First-principles data

When Zn2SnSiO6 (space group R3) is calculated with rigid-ion Morse (force field), the volume is 9.9 Å³/atom.
We ran PET-OMAD-S (machine-learned potential) on In2Al2AsSb3 (space group P-4m2) and found that its shear modulus (Hill average) is 25.35 GPa, its Young's modulus (Hill average) is 64.99 GPa, its elastic constant C11 is 89.64 GPa, its elastic constant C12 is 21.32 GPa, its elastic constant C13 is 38.17 GPa and its elastic constant C33 is 72.24 GPa.
We ran DFT (PBEsol) on ZnSe (space group P3m1) ((0001) plane strained biaxially by +2%) and found that its volume is 23.0 Å³/atom. Experiment gives unstrained ZnSe (F-43m) a volume of 22.76 Å³/atom (diffraction).
When ZrTiN2 (space group R-3m) is calculated with r2SCAN meta-GGA, the computed band gap is 0.00 eV.
When Ti4GeSi7 (space group P4mm) is calculated with MACE-MPA-0 (machine-learned potential), the volume is 14.2 Å³/atom.
We ran HSE06 hybrid DFT on CuPt4 (space group I4/m) and found that its computed band gap is 0.00 eV.
When MgZn2S3 (space group P3m1) (external pressure of 1 GPa) is calculated with DFT (PBEsol), the volume is 20.0 Å³/atom.
When Mn3FeNi2 (space group P4/mmm) ((110) plane strained biaxially by -3%) is calculated with vdW-DF-cx (remark: doubtful: the cells may be in different spin or electronic states, so their differences needn't come from the stated change), the density of states within about 0.2 eV of the Fermi level is 0.927 states/eV per atom, the spin polarisation near the Fermi level is 18.72 % and the largest spin moment on one atom is 3.296 μB.
We ran HSE06 hybrid DFT on BaMg (space group Pm-3m) and found that its density of states within about 0.2 eV of the Fermi level is 0.666 states/eV per atom and its mean Fermi velocity is 6.358 10⁵ m/s.
We ran HSE06 hybrid DFT on CrB-type YSi and found that its lowest optical phonon at the zone centre (negative if imaginary) is 154.7 cm⁻¹.
When Mg2SnPb3As4 (space group Pm) is calculated with MACE-MPA-0 (machine-learned potential), the volume is 26.6 Å³/atom.
When MoRh (space group R-3m) is calculated with r2SCAN meta-GGA, the density is 11.27 g/cm³, the mean distance to the nearest neighbour is 2.739 Å, the lattice constant a is 2.739 Å, the lattice constant c is 13.53 Å and the shortest distance from Rh to another atom is 2.739 Å.
We ran r2SCAN meta-GGA on rhombohedral GeTe (uniaxially strained by +1% along [1-100], zero transverse strain) and found that its lowest optical phonon at the zone centre (negative if imaginary) is 101.2 cm⁻¹.
We ran HSE06+D3(BJ) on PSeBr (space group R3m) and found that its computed smallest direct gap is 1.447 eV and its hole mass (harmonic mean over directions) is 0.510 m_e.
When SnPd2Cu (space group Fm-3m) is calculated with DFT (PBEsol) (remark: without LO-TO splitting), the highest zone-center phonon frequency is 183 cm-1.
We ran r2SCAN meta-GGA on RuGe2 (space group C2/m) (external pressure of 15 GPa) (remark: without LO-TO splitting) and found that its highest zone-center phonon frequency is 376 cm-1.